| crystal | symmetry | case | functional | remark | result | measured |
|---|---|---|---|---|---|---|
| Ti6VIr5 | Cmmm, no. 65 | (132) face | r2SCAN | - | work function 4.48 eV | - |
| KSrAg2Te4 | Cc | - | HSE06 | - | net magnetization 0.00 μB per atom | - |
| CuAlSeS | I2_12_12_1, no. 24 | - | r2SCAN | - | crystallographic density Dx 4.20 g/cc; decomposition energy ΔEd (compound minus competing phases) 9 meV atom⁻¹; cohesive energy 4.10 eV atom⁻¹ | - |
| CaBi4S7 | Cm | - | HSE06 | - | computed minimum direct band gap 1.71 eV | - |
| Sc5Si4 | Cmce, no. 64 | - | r2SCAN | - | average volume per atom 19.3 Å^3/atom | - |
| wurtzstannite Cu2CdGeS4 | - | - | r2SCAN+rVV10 | - | net magnetization 0.00 μB per atom | - |
| CuMg2AlSe4 | I-42m, no. 121 | - | r2SCAN+rVV10 | - | average volume per atom 23.6 Å^3/atom | - |
| YNi3 | R-3m | (0001) surface | r2SCAN | - | work function 3.06 eV | - |
| Sr4ZrN4 | P-1, no. 2 | - | r2SCAN+rVV10 | - | net magnetization 0.00 μB per atom | - |
| A15 Nb3Ga | Pm-3n | (221) surface | r2SCAN | - | surface formation energy 2.12 J m⁻² | - |
| CsSbTeO6 | Imma, no. 74 | - | HSE06 | - | computed energy gap 2.62 eV | - |
| ZrSe3 | P2_1/m, no. 11 | - | r2SCAN+rVV10 | - | average volume per atom 24.1 Å^3/atom | volume 23.89 Å³/atom (diffraction) |
| MgHfO3 | R3c | - | r2SCAN | - | aa component of the lattice thermal conductivity tensor at 300 K (BTE with r2SCAN force constants) 11.34 W/(m·K); BTE-calculated b-direction phonon thermal conductivity κph at 300 K in r2SCAN 11.34 W/(m·K); lattice thermal conductivity κL in the c direction at 300 K from the phonon BTE with the r2SCAN functional 13.55 W/(m·K); phonon mean-free-path at a normalised accumulated thermal conductivity of 0.5 at 300 K (Peierls–Boltzmann equation, r²SCAN) 71.6 nm; average lattice thermal conductivity κL at 300 K without isotope scattering (Boltzmann transport equation, r2SCAN) 12.17 W/(m·K); 4-phonon to total scattering rate ratio for heat-carrying modes (phonon BTE, r2SCAN, 300 K) 3.9 % | - |
| As4S4 | C2/c | (010) surface | r2SCAN+rVV10 | - | surface formation energy 0.19 J m⁻² | - |
| Y3As2S | Immm | - | phonons alone in r2SCAN, at 300 K | - | electronic mean free path ℓ at T = 300 K from r²SCAN, with any spin–orbit coupling correction included 13.3 nm; intrinsic (phonon-limited) resistivity ρe-ph at T = 300 K (r²SCAN plus SOC correction, if any) 16.73 micro-ohm cm | - |
| HgZn2Te3 | Imm2, no. 44 | - | r2SCAN | - | average volume per atom 30.6 Å^3/atom | - |
| La4Cu3Sb8 | I-42m | (112) surface | r2SCAN | - | surface formation energy 0.76 J m⁻² | - |
| BaNb2O6 | C222_1, no. 20 | - | r2SCAN, quasi-harmonic to first order | - | αV/3 at 300 K (r2SCAN) 9.3 ×10⁻⁶ K⁻¹; mean αL (r²SCAN, 300–1000 K) 10.0 ×10⁻⁶ K⁻¹; average Grüneisen parameter at 300 K (r2SCAN) 1.11; constant-volume thermal pressure coefficient at 300 K from the r2SCAN functional 2.58 MPa/K | - |
| KZn(CO3)F | P-6c2, no. 188 | - | r2SCAN+rVV10 | - | crystallographic density Dx 3.42 g/cc; decomposition energy ΔEd (compound minus competing phases) -24 meV atom⁻¹; cohesive energy 4.86 eV atom⁻¹ | - |
| Ga2AlAs3 | I-4m2, no. 119 | - | r2SCAN+rVV10 | - | average volume per atom 22.6 Å^3/atom | - |
| LiCrGeO4 | Imma, no. 74 | - | r2SCAN | - | net magnetization 0.00 μB per atom | - |
| Nb3Mo3AlSn | R3 | (10-14) surface | r2SCAN+rVV10 | - | surface formation energy 2.77 J m⁻² | - |
| GdV2O4 | I41/amd | - | Boltzmann equation in r2SCAN | without scattering by electrons or spins | κL,max/κL,min at 300 K (r2SCAN, BTE) 1.26; lowest principal lattice thermal conductivity at 300 K from the phonon Boltzmann equation with r2SCAN force constants 5.99 W/(m·K); isotropic average of the lattice thermal conductivity tensor at 300 K (Boltzmann transport, r2SCAN meta-GGA) 7.03 W/(m·K) | - |
| MgCd3S4 | Pmn21 | (210) surface | r2SCAN | - | surface formation energy 0.47 J m⁻² | - |